DFT results

Calculations on titanium palladium germanide (TiPdGe) (P-62m) (uniaxially strained by +1% along [11-20]) with DFT-r2SCAN yield a lattice parameter c of 3.695 Å, a density ρ of 8.057 g/cm3, a mean NN distance of 2.563 Å, a smallest first-neighbour distance of germanium of 2.479 Å, a longest Ge bond length in the first coordination shell of 2.737 Å and an average transverse strain of -0.352 %. Experimentally, unstrained TiPdGe (P-62m) has a = 6.603, c = 3.7 Å (293 K, diffraction).

With DFT-r2SCAN, we obtain for Ca4AsSeSCl (I-4m2) (uniaxially strained by +0.5% along [100]) a lattice parameter c of 11.84 Å, a density ρ of 3.134 g/cm3, a mean NN distance of 2.870 Å, a smallest first-neighbour distance of selenium of 2.918 Å, a longest Se bond length in the first coordination shell of 3.036 Å and an average transverse strain of -0.081 %.

Calculations on La2SeF2Cl2 (R-3m) (uniaxially strained by +1.2% along [1-100]) with r2SCAN+D3(BJ) yield a lattice parameter c of 31.05 Å, a density ρ of 4.873 g/cm3, a mean NN distance of 2.685 Å, a smallest first-neighbour distance of lanthanum of 2.421 Å, a longest La bond length in the first coordination shell of 2.447 Å and an average transverse strain of -0.427 %.

With DFT-r2SCAN, we obtain for yttrium scandium indium nitride (YScInN3) (P3m1) (-2.25% (10-10) biaxial strain) a lattice parameter c of 7.839 Å, a density ρ of 6.430 g/cm3, a mean NN distance of 2.281 Å, a smallest first-neighbour distance of indium of 2.292 Å, a longest In bond length in the first coordination shell of 2.401 Å and an out-of-plane strain normal to (10-10) of 1.430 %.

With DFT-r2SCAN, we obtain for t-ZrO2 (-1% (100) biaxial strain) a lattice parameter c of 5.173 Å, a density ρ of 6.106 g/cm3, a mean NN distance of 2.076 Å, a smallest first-neighbour distance of zirconium of 2.071 Å, a longest Zr bond length in the first coordination shell of 2.088 Å and an out-of-plane strain normal to (100) of 0.783 %. In experiments on unstrained ZrO2 (tetragonal, P42/nmc), a = 3.578, c = 5.162 Å and the density is 6.1 g/cm³ (high-temperature form).

With rVV10, we obtain for CH2N4 (P1) a lattice parameter c of 4.935 Å, a density ρ of 1.621 g/cm3, a mean NN distance of 1.175 Å, a smallest first-neighbour distance of nitrogen of 1.061 Å and a longest N bond length in the first coordination shell of 1.370 Å. Experimentally, CH2N4 (P1) has a = 3.725, b = 4.773, c = 4.936 Å (293 K, X-ray diffraction, on the paper's own axes).

Calculations on the Ba-Ca-La compound Ba10CaLa (I4/mmm) (+1% (100) biaxial strain) with DFT-r2SCAN yield a lattice parameter c of 30.53 Å, a density ρ of 3.536 g/cm3, a mean NN distance of 4.225 Å, a smallest first-neighbour distance of lanthanum of 4.098 Å, a longest La bond length in the first coordination shell of 4.142 Å and an out-of-plane strain normal to (100) of -0.433 %.

With DFT-PBEsol, we obtain for barium arsenide (Ba2As) (I4/mmm) (-1.5% (100) biaxial strain) a lattice parameter c of 17.53 Å, a density ρ of 5.550 g/cm3, a mean NN distance of 3.263 Å, a smallest first-neighbour distance of barium of 3.213 Å, a longest Ba bond length in the first coordination shell of 3.578 Å and an out-of-plane strain normal to (100) of 0.758 %. When unstrained Ba2As (I4/mmm) is measured, a = 5.13, c = 17.36 Å (diffraction).